Calculated properties

Formula & Space group & Functional & Remark & Effective isotropic shear modulus μ [GPa] & Polycrystalline Young's modulus E [GPa] & Aggregate Poisson's ratio & C$_{11}$ [GPa] & C$_{12}$ [GPa] & C$_{13}$ [GPa] & expt. \\
\hline
L12 FeNi$_3$ & - & HSEsol & - & 107 & 273 & 0.274 & 283 & 160 & 160 & C11 = 250.8 GPa (rectangular parallelepiped resonance), C12 = 148 GPa (298 K) \\
chalcopyrite copper gallium disulfide & I$\bar{4}$2d & r²SCAN+D3 & - & 39.6 & 103 & 0.308 & 121 & 72.4 & 74.0 & - \\
Pb$_5$Ge$_3$O$_{11}$ (lead germanate) & P3 & PBE+D3 & - & 21.0 & 50.7 & 0.205 & 54.5 & 18.0 & 8.8 & shear modulus = 23.91 GPa (trigonal, single crystal, 298 K, Hill average of single-crystal constants, adiabatic, resonance), Poisson's ratio = 0.249 (trigonal, single crystal, 298 K, Hill average of single-crystal constants, adiabatic, ultrasonic pulse), C11 = 68 GPa (298 K, ultrasonic), C12 = 25.7 GPa (298 K, ultrasonic), C13 = 17.9 GPa (298 K, ultrasonic pulse superposition) \\
rutile-type ferrous fluoride & - & HSE06+D3 & D3 may have made this false & 35.3 & 95.6 & 0.354 & 126 & 98.2 & 91.1 & C11 = 126.5 GPa (1.5 K), C12 = 92.75 GPa (298 K), C13 = 93 GPa (at 1.5 K) \\
CuH & P63mc & LDA & - & 36.2 & 99.9 & 0.382 & 186 & 118 & 118 & - \\
zinc blende cuprous chloride & - & LDA & - & 12.4 & 35.4 & 0.421 & 83.7 & 69.6 & 69.6 & shear modulus = 8.78 GPa (zincblende, Hill average from single-crystal stiffnesses, ultrasonic pulse), Young's modulus = 24.8 GPa, Poisson's ratio = 0.396 (zincblende, Hill average from single-crystal stiffnesses, ultrasonic pulse), C11 = 45.4 GPa (single crystal, 300 K), C12 = 36.3 GPa (cubic, single crystal, 298 K) \\
zinc-blende CdS & F-43m & r²SCANh & - & 17.5 & 47.9 & 0.371 & 74.6 & 55.5 & 55.5 & CdS (P63mc): Young's modulus = 42 GPa; CdS (hexagonal, P63mc): shear modulus = 15 GPa (polycrystal, 293 K), Poisson's ratio = 0.38 (polycrystal, 293 K) \\
dolomite CaMg(CO3)2 & R-3 & RPBE & - & 39.7 & 102 & 0.280 & 169 & 56.3 & 43.6 & shear modulus = 45 GPa (dolomite, isotropic polycrystalline average), Young's modulus = 116.6 GPa (dolomite), Poisson's ratio = 0.3 (dolomite, isotropic polycrystalline average), C11 = 206 GPa (Brillouin scattering), C12 = 71 GPa (dolomite, 298 K), C13 = 57.4 GPa (dolomite, 298 K) \\
pyrochlore yttrium dititanate & - & r²SCAN+D3 & - & 113 & 286 & 0.270 & 368 & 127 & 127 & C11 = 329.5 GPa (single crystal, resonant ultrasound spectroscopy) \\
V$_6$O$_{13}$ (hexavanadium tridecaoxide) & C2/m & BLYP & - & 56.2 & 148 & 0.313 & 266 & 153 & 85.0 & - \\
titanium aluminum carbide 312 MAX phase & - & BEEF-vdW & - & 129 & 304 & 0.182 & 354 & 75.8 & 70.2 & shear modulus = 124 GPa, Young's modulus = 260 GPa (polycrystal, nanoindentation), Poisson's ratio = 0.2 (295 K, pulse-echo ultrasound) \\
geversite (platinum diantimonide) & - & HSE06+D3 & - & 81.4 & 205 & 0.260 & 290 & 68.7 & 68.7 & C11 = 260 GPa (pyrite, single crystal, 298 K, ultrasonic pulse-echo), C12 = 68 GPa (pyrite, single crystal, 298 K, ultrasonic pulse-echo) \\